compound, symmetry, functional, remark, bulk modulus B0 [GPa], expt.
Sr4Ir4CdInSi2, "I4mm, tetragonal", PET-MAD-S 1.6 (machine-learned potential), -, 50, -
Sc2NiAl, "P4/mmm, tetragonal", HSE06, -, 90, -
Nb3VAu4Al4, "C2/m, monoclinic", MACE-MPA-0 (machine-learned potential), -, 145, -
Mg2RuGa3, "R-3m, rhombohedral", SevenNet-l3i5 (machine-learned potential), -, 99, -
Ba2HFBr2, "P-4m2, tetragonal", PBEsol, -, 39, -
Rh6Cu3SnSi2, "Immm, orthorhombic", PET-OMat-S (machine-learned potential), -, 202, -
LaYAl2In2, "P-3m1, trigonal", PBEsol, -, 69, -
Ti4RhAu, "P4/mmm, tetragonal", PBEsol, -, 160, -
InGe2Sb, "I-42d, tetragonal", PBEsol, -, 49, -
barium peroxide, "C2/m, monoclinic", PBEsol, doubtful: it relaxed to a cell whose proportions differ from the given one's by over 8%, 79, BaO2 (I4/mmm): bulk modulus = 105 GPa
Na2Mg2SbBi, "P4mm, tetragonal", PET-OMat-S (machine-learned potential), -, 25, -
ZnAu2Al, P4/mmm, PBEsol, -, 139, -
W3V, "Cmmm, orthorhombic", PBEsol, -, 290, -
Cd6S2Te3Se, "P1, triclinic", Stillinger-Weber (force field), -, 49, -
W8Al3Ga, Immm, PET-MAD-S 1.6 (machine-learned potential), -, 203, -
In2GaNSb2, P3m1, PET-OMat-S (machine-learned potential), -, 46, -
YFe2Ga2C, P4/mmm, HISS, -, 174, -
Ba2HfTaO6, Fm-3m, r²SCAN, -, 186, -
Sc2ZrN2, "R-3m, rhombohedral", PET-MAD-S 1.6 (machine-learned potential), -, 121, -
Ca3BPO3, "P63/mmc, hexagonal", PBEsol+D3(BJ), -, 76, -
V3Mo2Rh, "P4/mmm, tetragonal", PET-OMAD-S (machine-learned potential), -, 221, -
ordered Ba0.5Ca0.5Se, "P4/mmm, tetragonal", r²SCAN, -, 44, -
LaTi3, "P-6m2, hexagonal", HSE06, -, 75, -
marshite (cuprous iodide), -, LDA, -, 56, "bulk modulus = 36.6 GPa (powder, high-pressure neutron diffraction)"
Cd4MgBeS2Se4, "Cm, monoclinic", PBEsol, -, 56, -
RuPdP, "P4/nmm, tetragonal", MACE-MPA-0 (machine-learned potential), -, 142, -
Sr3Zn4, "Immm, orthorhombic", PBEsol, -, 30, -
InB4PSb4, "I-4, tetragonal", PET-MAD-S 1.6 (machine-learned potential), -, 91, -
Ga4BSb5, I-4m2, PET-OMat-S+D3(BJ) (machine-learned potential), -, 58, -
HfTeH2, "R3m, rhombohedral", r²SCAN, -, 97, -
Ca4Fe, "Pm-3m, cubic", PBEsol, -, 22, -
VPd5, "Cmmm, orthorhombic", PBEsol, -, 210, -